Computed values

* epsilon-Ti2N (P42/mnm), (001) surface, 4.5 Å film: DFT (PBE) electron work function 3.22 eV
* 1T-TaS2, ultrathin sheet, 2 layers thick: rev-vdW-DF2 electron work function 5.30 eV [experimental value: TaS2 (P-3m1): work function = 5.2 eV]
* B1 TiC (001) surface, film 8.6 angstroms in thickness: DFT (PBE) electron work function 4.46 eV [experimental value: work function = 3.8 eV ((001) face, experiment quoted from Oshima et al.)]
* V2AlC MAX phase (11-20) surface, film 5.8 angstroms in thickness: DFT (PBEsol) electron work function 4.01 eV
* Ir1 Pt1 Si2 (100) surface (Pmn21, orthorhombic), film 7.1 angstroms in thickness: DFT (PBE) electron work function 4.94 eV
* La1 Mg2 Ni1 (001) surface (Cmcm, orthorhombic), film 16.5 angstroms in thickness: r2SCAN meta-GGA electron work function 3.28 eV
* Ni1 Si1 (100) surface (Pmmn, orthorhombic), film 10.4 angstroms in thickness: DFT (PBEsol) electron work function 4.76 eV [experimental value: Ni1 Si1 (Pnma): work function = 4.84 eV]
* Au1 In1 Sn1 (110) surface (C2/m, monoclinic), film 10.7 angstroms in thickness: r2SCAN meta-GGA electron work function 4.22 eV
* Cu1 Ti1, (001) slab, thickness ≈ 12 Å, Zr substituted for the outermost Ti: DFT (PBEsol) (remark: doubtful) electron work function 3.53 eV
* Al1 Ga2 Li3 O6 (100) surface (C2/m, monoclinic), film 8.4 angstroms in thickness: DFT (PBEsol) electron work function 5.24 eV
* Ge1 S1 Se1 (P3m1, trigonal), ultrathin sheet, 2 layers thick: revPBE+D3(BJ) (remark: doubtful) electron work function 6.11 eV
* Co4 Ni1 Rh2 (100) surface (Imm2, orthorhombic), film 6.5 angstroms in thickness: DFT (PBE) electron work function 4.48 eV
* HfTiSi4 (F222), (110) surface, 8.5 Å film: DFT (PBE) electron work function 4.09 eV
* C, B substituting for C in a sheet, 3.12% B: DFT (PBE) electron work function 5.13 eV
* O4 Ru1 Ti1 (010) surface (Cmmm, orthorhombic), film 13.2 angstroms in thickness: r2SCAN+rVV10 electron work function 6.01 eV
* NiAs-type SnCu (10-10) surface (P63/mmc, hexagonal), film 3.6 angstroms in thickness: r2SCAN meta-GGA electron work function 4.41 eV